First-principles data

compound	symmetry	system	theory	remark	result	observed
KSnCl₃ (potassium trichlorostannate)	#161	-	r²SCAN+rVV10	with a line 95% as strong at 138 cm⁻¹	position of the strongest Raman peak between 120 and 400 cm⁻¹ 125 cm⁻¹	-
CsInSiS₄	#5	-	r²SCAN+rVV10	-	shear modulus 8.3 GPa; tensile modulus 18.1 GPa	-
rhombohedral LaCuO₃	-	-	r2SCAN	-	ΔEf -2.3 eV/atom	-
Zn₃O₂Se	#36	-	the Wannier-Mott model (on r²SCAN's masses and permittivity)	-	a_exc (Wannier-Mott) 25.2 Å; Wannier–Mott exciton Rydberg energy Ry* 0.052 eV	-
NaSnIBr₂	#9	-	HSE06	-	calculated smallest direct band-gap energy Eg,dir 2.72 eV	-
LiTh₂AlSi₂	#44	-	r2SCAN	-	V/N 22 Å^3/atom	-
LiPdCuBe	P4/nmm	-	r2SCAN	-	r2SCAN resistivity of a square wire of width 8 nm at 300 K 15.8 μΩ cm	-
LaScSiH	#139	-	r2SCAN	-	magnetization M 0.0 μ_B/atom	-
CsPb(CO₃)F (cesium lead carbonate fluoride)	#187	-	DD-r²SCANH with spin-orbit coupling	-	excess of the smallest direct bandgap over the fundamental bandgap at the DD-r2SCANH level 0.00 eV	-
α-sodium hydroxide	#63	-	r²SCAN+rVV10	-	calculated smallest direct band-gap energy Eg,dir 3.72 eV	-
TaSeS2	P21/m	-	vdW-DF3-opt2	-	ΔEf -0.8 eV/atom	-
Ba5Zr5Ge2S19	P21	-	r2SCAN	-	volumetric mass density 4.12 g/cc; energy above the convex hull of competing phases 33 meV/atom; atomization energy per atom 5.09 eV/atom	-
Na₃VF₆ (sodium hexafluorovanadate(III))	#12	-	r²SCAN+U	-	V/N 13 Å^3/atom	Na3VF6 (P21/c): volume 12.56 Å³/atom (diffraction)
TlNbOBr₄	#5	-	HSE06	-	calculated band-gap energy 1.8 eV	-
CeThSb₂N₂	#99	-	r2SCAN	-	calculated band-gap energy 0.0 eV	-
NaCo₂As₂	#139	-	r2SCAN	-	phonon-limited resistivity at 300 K along the most conductive direction (r2SCAN) 26.26 μΩ cm; r2SCAN electrical resistivity anisotropy ratio (max/min) 2.69; phonon-limited resistivity at 77 K from the Ziman formula (r2SCAN) 5.59 μΩ cm; temperature coefficient of resistivity (TCR) due to electron-phonon scattering at 300 K, calculated with r2SCAN 0.36 % per K; Drude mean free time of electrons at 300 K from the r2SCAN functional 12.8 fs; r2SCAN plasma frequency 3.39 eV	-
NH₄Na₂I₃	#8	ion: Na, by: vacancy	the learned potential PET-MAD (on structures that it relaxed and DFT didn't)	-	Na vacancy migration barrier from a machine-learned potential 0.36 eV; MLIP migration energy for three-dimensional vacancy-mediated Na diffusion 0.76 eV	-
Li6Zr2O7	C2/c	-	evGW0 from r²SCAN	-	minimum direct band gap (evGW0) 6.95 eV	-
MgAl₂S₄ (magnesium thioaluminate)	#166	-	r²SCAN+rVV10	-	energy separation to the next band at the valence band maximum 0.00 eV; closest approach in energy of the next band to the lowest conduction band in the vicinity of the CBM 0.02 eV; smallest energy separation to the next band among states near the valence band maximum 0.00 eV	-
tetragonal CsAuCl₃ perovskite	#139	-	r²SCAN+rVV10	-	magnetization M 0.0 μ_B/atom	-
Lu₂Rh	#139	-	r2SCAN	-	width of the hyperbolic energy window 0.00 eV; C*ab 17; lightness index L* 74; redness (a*) 6; colour coordinate b* 16; lowest principal plasma energy 4.02 eV	-
CaNiGe₂	#63	-	r2SCAN	-	magnetization M 0.0 μ_B/atom	-
La₂NBrCl₂	#12	-	r2SCAN	-	V/N 25 Å^3/atom	-
PbGeTe₂	#160	-	HSE06	-	calculated smallest direct band-gap energy Eg,dir 1.18 eV	-
KReP2	P63/mmc	-	r²SCAN+rVV10 with independent particles and G0W0's gap, at 1064 nm	-	birefringence at 1064 nm (if below the direct band gap) 1.240; n at 1064 nm (for ħω < direct Eg) 3.83	-
V₃CAs	#63	-	r2SCAN	-	V/N 12 Å^3/atom	volume 12.21 Å³/atom (diffraction)
TlAg₅CdSe₄	#8	-	r²SCAN, of the electrons alone	-	birefringence 0.204; refractive index 3.389	-
SrTe₃	#113	-	r²SCAN+rVV10	-	magnetization M 0.0 μ_B/atom	-
SbOF (antimony(III) oxyfluoride)	#4	-	r²SCAN+rVV10	-	B0 24 GPa	-
K6PdTe2	P-6	-	r²SCAN+rVV10	-	V/N 38 Å^3/atom	-
Mg₂SbN₃	#63	-	r²SCAN+rVV10	-	V/N 13 Å^3/atom	-
ordered Mg₀.₅Cd₀.₅	#221	-	r2SCAN	-	magnetization M 0.0 μ_B/atom	-